crystal  space group  method  result  experiment
ScPtIn intermetallic  P-62m, no. 189  DFT-r2SCAN  plasma frequency 3.8 eV; v_F,rms 0.35 ×10⁶ m/s; Allen–Dynes logarithmically averaged phonon energy 12 meV; α²F(ω)/ω-weighted RMS phonon energy 16 meV; EPC constant λ × second moment of the phonon energy ⟨ω²⟩ 170 meV²; phonon energy at which the cumulative electron-phonon coupling λ(ω) reaches half its total 13 meV  -
Ir₂Mg₄GeSi  P-6m2, no. 187  DFT-r2SCAN  plasma frequency along the a axis 6.2 eV; plasma frequency ω_p along c 1.0 eV  -
perovskite-type Rh₃ScB  -  DFT-r2SCAN  plasma frequency 3.7 eV; v_F,rms 0.33 ×10⁶ m/s; spin-summed Fermi-level DOS 0.68 per eV per atom; λ 0.32; transport EPC parameter 0.34; λ_tr-weighted median phonon energy 16 meV  -
ZrNiP2  P4/nmm  DFT-r2SCAN  plasma frequency 3.9 eV; v_F,rms 0.60 ×10⁶ m/s; Allen–Dynes logarithmically averaged phonon energy 21 meV; α²F(ω)/ω-weighted RMS phonon energy 25 meV; EPC constant λ × second moment of the phonon energy ⟨ω²⟩ 210 meV²; phonon energy at which the cumulative electron-phonon coupling λ(ω) reaches half its total 21 meV  -
D03 W₃Ta  -  PBEsol with spin–orbit coupling  plasma frequency 6.8 eV; v_F,rms 0.84 ×10⁶ m/s; spin-summed Fermi-level DOS 0.41 per eV per atom; λ 0.20; transport EPC parameter 0.21; λ_tr-weighted median phonon energy 20 meV  -
palladium silicide  I4/mmm, no. 139  DFT-r2SCAN  plasma frequency along the a axis 6.2 eV; plasma frequency ω_p along c 8.7 eV  Pd2Si (P-62m): plasma energy = 2.8 eV (Drude fit to optical constants)
triiron silicide  Fm-3m, no. 225  DFT-PBEsol  majority-spin plasma energy 2.8 eV; density of states at the Fermi energy in the majority spin channel 0.60 per eV per atom; λ (majority spin) 0.32; λ_tr (majority spin) 0.38; ω_p for minority-spin electrons 2.4 eV; minority-spin DOS at E_F 0.40 per eV per atom  -
Y₃Ni₂Ga₇ intermetallic  Cmmm, no. 65  DFT-r2SCAN  plasma frequency 4.3 eV; v_F,rms 0.53 ×10⁶ m/s; spin-summed Fermi-level DOS 0.45 per eV per atom; λ 0.49; transport EPC parameter 0.50; λ_tr-weighted median phonon energy 13 meV  -